Computed values

DFT (PBE) predicts that Zr2O3S (Pmm2) (+2% biaxial strain in the (001) plane) has an electron effective mass of 0.70 electron masses.
DFT (PBEsol) predicts that hcp K has a volume of 71 Å³ per atom. Experimentally, K (Im-3m) has a volume of 71.77 Å³/atom (66 K, diffraction).
DFT (PBE) gives VTiSi2 (Pmmm) (remark: without LO-TO splitting) a highest zone-center phonon of 428 cm⁻¹.
DFT (PBEsol) predicts that Tl2MnGeTe4 (I-42m) has a volume of 29 Å³ per atom. Experimentally, it has a volume of 30.70 Å³/atom (175 K, diffraction).